First-principles data

Within bond-order (force field), ZnTe (space group #216) (+0.5% uniaxial strain parallel to [111]) is found to have a volume of 27.4 Å³/atom. As measured, unstrained ZnTe (F-43m) has a volume of 28.22 Å³/atom (diffraction).
Within SevenNet-l3i5 (machine-learned potential), ordered CaSe0.25Te0.75 (space group #65) (+3% uniaxial strain parallel to [010]) is found to have a volume of 31.7 Å³/atom.